ordered PbTe0.75S0.25 in Pm-3m, No. 221
functional: mBJ
calculated bandgap energy: 0.3 eV

SiC in P3m1, No. 156, +1.5% biaxial strain in the (0001) plane, other dimensions held
functional: r2SCAN+D4
energy difference ΔE with respect to the unstrained lattice: 8.309 meV/atom
⟨σ∥⟩ (tension positive): 8.391 GPa

GaAuPdSn in P3m1, No. 156
functional: PBEsol
remark: without LO-TO splitting
maximum zone-center phonon frequency (no LO-TO splitting): 179 cm^-1

ordered Hf0.5Ti0.25Zr0.25N in I-4m2, No. 119
functional: PBE
calculated bandgap energy: 0.0 eV

BAl2As3 in P3m1, No. 156
functional: PBEsol
E_form: -0.1 eV atom⁻¹

ordered Al0.5Ga0.5P in P-4m2, No. 115
functional: PBEsol
density: 3.251 g/cm^3
mean nearest-neighbour distance: 2.361 Å
cell length a: 3.857 Å
length of lattice vector c: 5.447 Å
avg. NN distance at the Al site (4 neighbors): 2.361 Å

CuPt-ordered Ga0.5Al0.5As
functional: vdW-DF-cx
direction-averaged hole mass mh (harmonic mean): 0.176 m_e

rock salt CaS
functional: PET-OMAD-S (machine-learned potential)
bulk modulus B0: 62 GPa
experiment: bulk modulus = 64 GPa (high-pressure equation of state)

AuCuIn in F-43m, No. 216
functional: LDA
electronic DOS in a window of about ±0.2 eV centered on the Fermi energy: 0.384 states/eV per atom
average vF: 11.21 10⁵ m/s

K2MgF4 in I4/mmm, No. 139
functional: r2SCAN
mean atomic volume: 15 Å³/atom

calcite CaCO3 in R-3c, No. 167
functional: PBEsol
remark: without LO-TO splitting
maximum zone-center phonon frequency (no LO-TO splitting): 1432 cm^-1
experiment: CaCO3 (calcite, R-3c): highest zone-centre phonon = 1440 cm⁻¹ (powder, film, micro-Raman)

PdRuGe in F-43m, No. 216
functional: r2SCAN
mean atomic volume: 16 Å³/atom